Simulation summary

GGA-PBEsol predicts that KNbO3 in Pm-3m (-2.25% biaxial strain in the (110) plane, other dimensions held) has an energy relative to the unstrained cell of 18.98 meV/atom and a mean in-plane stress, positive in tension of -11.38 GPa. PET-OMat-S (machine-learned potential) gives Ir2Pd2GeSi in P3m1 a lowest optical phonon at the zone centre (negative if imaginary) of 94.56 cm⁻¹. GGA-PBEsol predicts that ordered SnS₀.₅Se₀.₅ in No. 25 (uniaxially strained by -1% along [010]) (remark: without LO-TO splitting) has a highest zone-center phonon of 104 cm⁻¹. r2SCAN+D3(BJ) gives SnSSe in No. 160 (fixed WSSe cell) a mean distance to the nearest neighbour of 2.569 Å and a mean distance from the Sn site to its 6 nearest neighbours of 2.606 Å. r²SCAN gives Si₅Ge₂CSn₂ in No. 44 (under an applied pressure of 6 GPa) a density of states at the Fermi level of 0.123 states/eV per atom. PET-OMat-S+D3(BJ) (machine-learned potential) gives W3MoSe8 in Pmm2 (+2.4% uniaxial strain along [010]) a volume of 20.4 Å³ per atom. GFN1-xTB (tight binding) gives ordered Si₂.₅Ge₁.₅C in No. 119 (under biaxial strain of +1% in the (001) plane) a density of states within about 0.2 eV of the Fermi level of 0.064 states/eV per atom, an energy relative to the unstrained cell of 1.786 meV/atom and a mean in-plane stress, positive in tension of 1.780 GPa. PET-OMAD-S (machine-learned potential) gives zinc silicon nitride in No. 160 (under biaxial strain of +1.6% in the (0001) plane) a volume of 10.7 Å³ per atom. GGA-PBEsol predicts that ZnHgSeTe in No. 160 (under biaxial strain of -4.5% in the (10-10) plane) has a lattice constant c of 20.38 Å, a density of 7.227 g/cm³, a mean distance to the nearest neighbour of 2.544 Å, a shortest distance from Zn to its first shell of neighbours of 2.499 Å, a longest distance from Zn to its first shell of neighbours of 2.623 Å and a strain normal to the (10-10) plane of 5.027 %. r²SCAN gives Zr₄WSi₅ in No. 166 a density of 6.089 g/cm³, a mean distance to the nearest neighbour of 2.642 Å, a lattice constant a of 3.771 Å, a lattice constant c of 45.78 Å and a mean distance from the Zr site to its 6 nearest neighbours of 2.698 Å. GGA-PBEsol gives PbSnSeTe in No. 123 (uniaxially strained by +2% along [110]) an energy relative to the unstrained cell of 4.437 meV/atom and a uniaxial stress, positive in tension of 2.343 GPa. PET-MAD-S 1.6 (machine-learned potential) gives Ga₇As₂Sb₅ in No. 160 a shear modulus (Hill average) of 32.69 GPa, a Young's modulus (Hill average) of 81.34 GPa, an elastic constant C11 of 100.4 GPa, an elastic constant C12 of 31.65 GPa, an elastic constant C13 of 25.21 GPa and an elastic constant C33 of 112.4 GPa. GGA-PBE predicts that AgAl₅ in No. 12 has a mean distance from the Ag site to its 12 nearest neighbours of 2.879 Å. GGA-PBEsol predicts that Pb₂HfSnO₆ in No. 107 has a volume of 13.8 Å³ per atom. GGA-PBE gives ordered Sn₀.₇₅Si₀.₂₅O₂ in No. 148 (under biaxial strain of +1.5% in the (10-10) plane) a volume of 10.6 Å³ per atom. r²SCAN predicts that hexagonal lanthanum(III) oxide in No. 164 (under biaxial strain of +1.5% in the (0001) plane) has a volume of 16.6 Å³ per atom. In experiments on unstrained La2O3 (Ia-3), the volume is 18.62 Å³/atom (diffraction). r²SCAN gives HfZrSi₂O₈ in No. 119 (under an applied pressure of 12 GPa) a volume of 10.4 Å³ per atom. EAM (force field) gives CoAg₂Al₅ in No. 164 (remark: doubtful: it relaxed to a cell whose proportions differ from the given one's by over 8%) an elastic constant C44 of 24.28 GPa, a Poisson's ratio (Hill average) of 0.353, a longitudinal speed of sound in a polycrystal of 5.183 km/s, a transverse speed of sound in a polycrystal of 2.469 km/s and an elastic Debye temperature of 327.6 K. EAM (force field) predicts that Fe₅Co₄Ni in No. 166 has a bulk modulus of 176 GPa. PET-OMat-S (machine-learned potential) predicts that YBiCr2O6 in R3 has a bulk modulus of 148 GPa. DFT-LDA gives hafnium mononitride in No. 194 (initial structure: NiAs type) (remark: doubtful: it includes the strain energy of another functional's geometry) a formation energy of -1.87 eV per atom. Experiment gives HfN (cubic, Fm-3m) a formation enthalpy of -88.24 kcal/mol. PET-OMat-S (machine-learned potential) gives Ta₆NbC₇ in No. 71 (under biaxial strain of -1% in the (010) plane) a volume of 11.1 Å³ per atom. optB88-vdW predicts that ordered Ge₀.₁₂₅Si₀.₈₇₅ in No. 146 (under biaxial strain of +0.8% in the (0001) plane) (remark: doubtful) has a density of states within about 0.2 eV of the Fermi level of 0.092 states/eV per atom. DFT-LDA gives ScYAl₂O₆ in No. 164 an electron effective mass of 0.43 electron masses.